Calculated properties

Ba2SnTiO6 (P4/mmm)
functional: rigid-ion Morse (force field)
bulk modulus: 158 GPa

ordered Mo0.5W0.5S2, two-dimensional (2D) nanosheet
functional: HSEsol
calculated band gap: 2.20 eV

theta-Al2O3 (C2/m)
functional: r2SCAN
volume: 9.4 Å³/atom
observed: volume = 9.37 Å³/atom (diffraction)

LaTaO4 (C2/c), (010) surface, 5.7 Å film
functional: PBEsol
mean distance to the nearest neighbour: 1.930 Å
distance between the film's outermost nuclei: 4.752 Å
shortest distance between two atoms: 1.836 Å

YScInN3 (P3m1)
functional: r2SCAN
lattice constant a: 3.339 Å
lattice constant c: 8.015 Å

wurtzite ZnTe (10-10) surface, d_slab = 11.3 Å
functional: PBE+D3
electron affinity: 3.35 eV
observed: ZnTe (cubic, F-43m): electron affinity = 3.5 eV

RuNi (R-3m)
functional: PBE
energy of formation: 0.16 eV/atom

In, film, in (001) orientation,, ~9 Å thick
functional: LDA
work function: 4.23 eV

TaSnSe4 (P-3m1), indium at the tantalum position (InTa), substituted fraction x = 1/4
functional: PBE+D3(BJ)
lattice constant a: 3.739 Å
lattice constant c: 11.98 Å
mean distance from the doped site to its 6 nearest neighbours: 2.748 Å
change in volume per atom: 3.829 %

MoSi2C3 (010) surface (Imm2), d_slab = 9.6 Å
functional: PBE
density of states within about 0.2 eV of the Fermi level: 0.350 states/eV per atom

HfZrSeS3O2, arsenic at the oxygen position (AsO) (next to 1 S) in a sheet, -2% in-plane biaxial strain, 12.5% As doping
functional: PBE
remark: doubtful
work function: 5.03 eV

Au2ZnSiO4 (P-3m1)
functional: LDA
remark: doubtful
density of states within about 0.4 eV of the Fermi level: 0.542 states/eV per atom

WMoS2Se2 (Cm)
functional: r²SCAN+D3(BJ)
lattice constant a: 12.77 Å
lattice constant b: 3.235 Å
lattice constant c: 5.605 Å

BaPb3 (0001) surface (R-3m), d_slab = 14.3 Å
functional: r2SCAN
work function: 3.14 eV

Sn3Ge2SiN8 (Pm), neutral tin-on-germanium antisite defect (SnGe) (site 2 of 2), pure-element reservoirs, 28-atom supercell
functional: r²SCAN+rVV10
remark: doubtful: it includes the strain energy of another functional's geometry
defect formation energy: 1.19 eV

NbMoB4 (P6/mmm), tungsten at the niobium position (WNb), substituted fraction x = 1/4
functional: vdW-DF-C09
remark: doubtful: it includes the strain energy of another functional's geometry
substitution energy: 1.98 eV

CoWP (010) surface (Pnma), d_slab = 3.8 Å
functional: PBE
work function: 4.54 eV

WMoO6 (Pmc21)
functional: rev-vdW-DF2
volume: 12.7 Å³/atom

B2 CsCl (110) surface, d_slab = 8.6 Å
functional: HSE06@PBE
calculated smallest direct gap: 5.562 eV
observed: bulk CsCl (Pm-3m): band gap = 8.3 eV

Sb2S3 (C2/m), two-dimensional (2D) nanosheet, 1L
functional: HSE06@PBE
ionization energy: 6.49 eV

Ta2AsP (Imm2), (010) surface, 6.8 Å film
functional: revPBE
work function: 4.64 eV

TaVO5 (100) surface (Pmn2_1), d_slab = 9.4 Å
functional: PBE
ionization energy: 6.56 eV

Rb3NaMg4F12 (Im-3m)
functional: SevenNet-0 (machine-learned potential)
energy of formation: -3.21 eV/atom

YTaO4 (P2_1)
functional: PBE
lattice constant a: 5.194 Å
lattice constant b: 5.214 Å
lattice constant c: 5.422 Å
density: 7.621 g/cm³
mean distance to the nearest neighbour: 2.040 Å
β of the conventional cell: 97.80 °
observed: YTaO4 (phase not stated): density = 7.5 g/cm³ (Nb-activated phosphor)

HfNbC2 (P4/mmm), neutral boron interstitial (B_{i}), 32-atom host supercell
functional: r2SCAN
density of states within about 0.4 eV of the Fermi level: 0.270 states/eV per atom

ordered PbSe0.5S0.5 (110) surface (P4/mmm), d_slab = 9.2 Å
functional: MACE-MPA-0 (machine-learned potential)
surface energy: 0.22 J/m2

SnGeSi14 (P-42m), Ga substituting for Si (site 5 of 5), 1 in 28
functional: RPBE
remark: doubtful
net spin moment of the cell: 0.256 μB
largest spin moment on one atom: 0.019 μB

ordered Mg0.5Hg0.5Se (Cm), +2% biaxial strain in the (10-10) plane ({211} of the parent cubic lattice)
functional: r2SCAN
calculated widest gap near the Fermi level: 0.594 eV
calculated gap between filled and empty levels: 0.594 eV

MgZn2O3 (010) surface (Imm2), d_slab = 9.7 Å
functional: PBE
remark: doubtful: it includes the strain energy of another functional's geometry
surface energy: 0.98 J/m2

Cd3Zn2Se4Te (010) surface (Cm), d_slab = 4.3 Å
functional: PBE+D3
ionization energy: 5.64 eV

Lu2Si4TaNbO16 (P-4m2), neutral silicon monovacancy (VSi) (site 1 of 3), pure-element reservoirs, 24-atom supercell
functional: rSCAN
remark: doubtful: it includes the strain energy of another functional's geometry
defect formation energy: 11.47 eV

NbN (I41md), (110) surface, 4.1 Å film
functional: PBE
surface energy: 2.59 J/m2